Calculated properties

* tetragonal NiSi3P4 (I-42m), under 2 GPa: DFT-r2SCAN atomic volume 17.0 A^3/atom [measured: NiSi3P4 (I-42m) at ambient pressure: volume 17.22 Å³/atom (diffraction)]
* trigonal SnSi2C3 (P3m1): MACE-MPA-0+D3(BJ) (machine-learned potential) atomic volume 12.1 A^3/atom
* hexagonal TaSe2 (P6_3/mmc): PBE+D3(BJ) atomic volume 20.9 A^3/atom [measured: volume 21.58 Å³/atom (diffraction)]
* trigonal PbSi4C3Ge2 (P3m1): DFT (LDA) atomic volume 14.4 A^3/atom
* L10 NiCu (P4/mmm), +4.5% biaxial strain parallel to (100): DFT-PBEsol atomic volume 11.4 A^3/atom
* cubic PbSrHfTiO6 (F-43m): MACE-MPA-0 (machine-learned potential) atomic volume 13.3 A^3/atom
* SnGe7 (P3m1): GFN1-xTB (tight binding) atomic volume 25.2 A^3/atom
* rhombohedral Ta3Ti2V2C7 (R-3m), -0.75% biaxial strain parallel to (11-20): PET-MAD-S 1.6 (machine-learned potential) atomic volume 10.1 A^3/atom